Calculated properties

With PBE, we obtain for Nb4Al3C6 (P63/mmc) (on the lattice of Zr4Al3C6) a density of states within about 0.4 eV of the Fermi energy of 0.247 states/eV per atom.
With rSCAN, we obtain for hexagonal Ti₃Al₃C₅ (P6₃/mmc) a density of states within about 0.4 eV of the Fermi energy of 0.123 states/eV per atom.
Calculations on trigonal Mo₃ReS₆Se₂ (P3m1) (applied [11̄00]–[112̄0] shear of +1.5%) with PBE+D3(BJ) yield a density of states within about 0.4 eV of the Fermi energy of 0.217 states/eV per atom, a total energy per atom referenced to zero strain of 0.982 meV/atom and a stress in shear of 1.199 GPa.
With r2SCAN, we obtain for monoclinic Co₄GeSi₃ (P2₁) (5 GPa) a density of states within about 0.4 eV of the Fermi energy of 0.322 states/eV per atom.
With PBEsol, we obtain for α-pentatantalum trisilicide (I4/mcm) (Fmmm symmetry prior to relaxation) a density of states within about 0.4 eV of the Fermi energy of 0.353 states/eV per atom.
Calculations on trigonal vanadium(IV) selenide (P3̄m1) (under biaxial strain of +2.25% in the (0001) plane) with LDA (VWN) yield a density of states within about 0.4 eV of the Fermi energy of 0.724 states/eV per atom and a maximum atom-resolved spin moment of 0.000 μ_B.
With LDA, we obtain for fcc nickel (FM state) a density of states within about 0.4 eV of the Fermi energy of 1.573 states/eV per atom, a spin polarization near EF of -62.27 % and a maximum atom-resolved spin moment of 0.632 μ_B. When Ni (Fm-3m) is measured, the ordered moment is 0.62 μB (for Ni, neutron scattering).
With PBE, we obtain for Chevrel-phase Mo₆AgS₈ (uniaxial strain ∥ [11̄00]: -0.75%) (remark: doubtful) a density of states within about 0.4 eV of the Fermi energy of 0.532 states/eV per atom.